DFT results

HSE06 predicts that HfNiAs (P63/mmc) (remark: without LO-TO splitting) has a highest phonon wavenumber at q = 0 (without LO–TO splitting) of 340 cm⁻¹.

r2SCAN gives BeHg2Zn2Se5 (I-4m2) (under uniaxial strain of -2.4% in the [100] direction) (remark: without LO-TO splitting) a highest phonon wavenumber at q = 0 (without LO–TO splitting) of 482 cm⁻¹.

r2SCAN predicts that Hg4S3Se (P3m1) (remark: without LO-TO splitting) has a highest phonon wavenumber at q = 0 (without LO–TO splitting) of 274 cm⁻¹.

PBEsol predicts that W3NbC4 (Amm2) (remark: without LO-TO splitting) has a highest phonon wavenumber at q = 0 (without LO–TO splitting) of 716 cm⁻¹.

r2SCAN predicts that TaNi2Ag (P4/mmm) (same cell size and shape as VNi2Ag) (remark: without LO-TO splitting) has a highest phonon wavenumber at q = 0 (without LO–TO splitting) of 276 cm⁻¹.

PBEsol predicts that Ge4S3Te (R3m) (remark: without LO-TO splitting) has a highest phonon wavenumber at q = 0 (without LO–TO splitting) of 310 cm⁻¹.

PBEsol gives Cu2AgZn (P4mm) (remark: without LO-TO splitting) a highest phonon wavenumber at q = 0 (without LO–TO splitting) of 219 cm⁻¹.

PBEsol predicts that Lu6AlGaN2 (Fm-3m) (on the lattice of Sc6AlGaN2) (remark: without LO-TO splitting) has a highest phonon wavenumber at q = 0 (without LO–TO splitting) of 598 cm⁻¹.

PET-OMat-S (machine-learned potential) predicts that Sn7C3 (Imm2) (remark: without LO-TO splitting) has a highest phonon wavenumber at q = 0 (without LO–TO splitting) of 601 cm⁻¹.

r²SCAN+D3(BJ) predicts that AsSI (P21/m) (remark: without LO-TO splitting) has a highest phonon wavenumber at q = 0 (without LO–TO splitting) of 344 cm⁻¹.

PET-MAD-S 1.6 (machine-learned potential) predicts that BAl3PSb3 (R3m) (remark: without LO-TO splitting) has a highest phonon wavenumber at q = 0 (without LO–TO splitting) of 581 cm⁻¹.

HSE06+D3 gives AlAsSiSe (P3m1) (under uniaxial strain of +2% in the [11-20] direction) (remark: without LO-TO splitting) a highest phonon wavenumber at q = 0 (without LO–TO splitting) of 502 cm⁻¹.

When Ga2S3 (Cc) is measured, the highest zone-centre phonon is 411 cm⁻¹ (powder, infrared spectroscopy). r2SCAN gives hexagonal Ga2S3 (P61) (remark: without LO-TO splitting) a highest phonon wavenumber at q = 0 (without LO–TO splitting) of 406 cm⁻¹.

HSE06 gives Mg2Zn2STe3 (Pmm2) (remark: without LO-TO splitting) a highest phonon wavenumber at q = 0 (without LO–TO splitting) of 336 cm⁻¹.

r2SCAN predicts that NiAs-type MgTe (ε_biax = -3% in the (11-20) plane) (remark: without LO-TO splitting) has a highest phonon wavenumber at q = 0 (without LO–TO splitting) of 325 cm⁻¹.

PET-OMAD-S+D3(BJ) (machine-learned potential) gives Mg2SSe (R-3m) (remark: without LO-TO splitting) a highest phonon wavenumber at q = 0 (without LO–TO splitting) of 350 cm⁻¹.

HSE06 predicts that Ba2Cu (I4/mmm) (on the lattice of Ba2Ag) (remark: without LO-TO splitting) has a highest phonon wavenumber at q = 0 (without LO–TO splitting) of 86 cm⁻¹.

PET-MAD-S 1.6 (machine-learned potential) gives In5AlP4As2 (P3m1) (ε_biax = +2.4% in the (0001) plane) (remark: without LO-TO splitting) a highest phonon wavenumber at q = 0 (without LO–TO splitting) of 416 cm⁻¹.

PBEsol gives ScTaIr2 (Pm) (remark: without LO-TO splitting) a highest phonon wavenumber at q = 0 (without LO–TO splitting) of 253 cm⁻¹.

PBEsol predicts that Zn3CoN (P4/mmm) (under uniaxial strain of +2% in the [001] direction) (remark: without LO-TO splitting) has a highest phonon wavenumber at q = 0 (without LO–TO splitting) of 678 cm⁻¹.

PBEsol gives YZr2Ni (P4mm) (remark: without LO-TO splitting) a highest phonon wavenumber at q = 0 (without LO–TO splitting) of 193 cm⁻¹.

PBEsol predicts that Cd2PtAg (P4/mmm) (remark: without LO-TO splitting) has a highest phonon wavenumber at q = 0 (without LO–TO splitting) of 174 cm⁻¹.

HISS+SOC predicts that TiMnSb (P4/nmm) (remark: without LO-TO splitting) has a highest phonon wavenumber at q = 0 (without LO–TO splitting) of 356 cm⁻¹.

PBEsol predicts that Sc4YAlN6 (Amm2) (remark: without LO-TO splitting) has a highest phonon wavenumber at q = 0 (without LO–TO splitting) of 647 cm⁻¹.

PBEsol gives SrHOCl (P63mc) (remark: without LO-TO splitting) a highest phonon wavenumber at q = 0 (without LO–TO splitting) of 3632 cm⁻¹.

PET-OMAD-S (machine-learned potential) predicts that Ir3PtGe4 (P4/mmm) (remark: without LO-TO splitting) has a highest phonon wavenumber at q = 0 (without LO–TO splitting) of 238 cm⁻¹.

rVV10 gives CdI2-type VI2 (P-3m1) (under uniaxial strain of +3% in the [1-100] direction) (remark: without LO-TO splitting) a highest phonon wavenumber at q = 0 (without LO–TO splitting) of 188 cm⁻¹.

HSE06 predicts that Hf2Sn (P63/mmc) (remark: without LO-TO splitting) has a highest phonon wavenumber at q = 0 (without LO–TO splitting) of 183 cm⁻¹.

PET-OMat-S (machine-learned potential) gives SrSnS2 (R-3m) (remark: without LO-TO splitting) a highest phonon wavenumber at q = 0 (without LO–TO splitting) of 226 cm⁻¹.

r²SCAN+D3(BJ) predicts that W2Mo2S7Se (P3m1) (+1.5% biaxial strain in the (0001) plane, other dimensions held) (remark: without LO-TO splitting) has a highest phonon wavenumber at q = 0 (without LO–TO splitting) of 464 cm⁻¹.

r²SCAN+D3(BJ)-ATM predicts that Rb6OTe2 (P-3m1) (same cell size and shape as Cs6OTe2) (remark: without LO-TO splitting) has a highest phonon wavenumber at q = 0 (without LO–TO splitting) of 238 cm⁻¹.

MACE-MPA-0 (machine-learned potential) predicts that BaRh2As (R-3m) (same cell size and shape as BaRh2Sb) (remark: without LO-TO splitting) has a highest phonon wavenumber at q = 0 (without LO–TO splitting) of 139 cm⁻¹.